Crystal	Space group	Case	Method	Remark	Result	lab value
trigonal Mg4SeTe3	P3m1	-	MACE-MPA-0+D3(BJ) (machine-learned potential)	-	formation energy -0.9 eV per atom	-
monoclinic Ni2PdPtSi2Ge2	Pm	-	MACE-MPA-0 (machine-learned potential)	-	shear modulus (Hill average) 57.18 GPa; Young's modulus (Hill average) 151.0 GPa; highest zone-centre vibration of the computed cell 354.9 cm⁻¹; energy of mixing from PtPdNi2Ge4 and PtPdNi2Si4 in the Pm structure 10.25 meV/atom	-
monoclinic Bi4SeS5	Pm	-	vdW-DF-C09	-	volume 26 Å³ per atom	-
InAlSn4P2	P-6m2	-	PET-MAD-S 1.6 (machine-learned potential)	-	volume 24 Å³ per atom	-
VNiSi	F-43m	(110) surface, 5.7 Å film	PBEsol	doubtful	density of states within about 0.2 eV of the Fermi level 0.567 states/eV per atom; spin polarisation near the Fermi level -10.35 %	-
tetragonal intermetallic MgSc2Ga2(100) surface	P4/mbm	10.8 Å film	r²SCAN+rVV10	-	work function 3.6 eV	-
rhombohedral Li2NbBiO6 (lithium niobium bismuth oxide)	R-3	(11-20)-oriented surface, 10.4 Å film	BLYP	doubtful: it includes the strain energy of another functional's geometry	surface energy 0.7 J/m²	-
6H-cadmium(II) iodide	P-3m1	-	PBE+D3(BJ)	-	calculated smallest direct gap 2.304 eV	CdI2 (P63mc): smallest direct gap 3.8 eV (at an unstated temperature, by optical reflectivity, on a single crystal)